First-principles data

1. Na₄IrO₄ [I4/m, no. 87], at 5 GPa: PBE volume 12.5 Å³/atom
2. ordered Hf₀.₇₅Zr₀.₂₅SiS [I4mm, no. 107], +1.6% biaxial strain in the (100) plane: r²SCAN volume 17.2 Å³/atom
3. ferroelectric lithium niobate, +3% biaxial strain in the (11-20) plane: PET-OMat-S (machine-learned potential) volume 11.5 Å³/atom; vs observed: unstrained LiNbO3 (R3c): volume 10.62 Å³/atom (diffraction)
4. ordered In₀.₅Ga₀.₅P [P3m1, no. 156]: PBE volume 23.6 Å³/atom
5. SnNiC₂O₆ [R-3, no. 148]: PBE+U volume 11.7 Å³/atom
6. BaFCl [P4/nmm, no. 129], -1% biaxial strain in the (100) plane: AM05 volume 23.2 Å³/atom; vs observed: unstrained BaFCl (P4/nmm): volume 23.25 Å³/atom (diffraction)
7. AlB2-type magnesium diboride [P6/mmm, no. 191], at 6 GPa: PW91 volume 9.2 Å³/atom; vs observed: MgB2 (P6/mmm) at ambient pressure: volume 9.68 Å³/atom (diffraction)
8. SrAl₂SnO₆ [R32, no. 155]: PBE volume 10.8 Å³/atom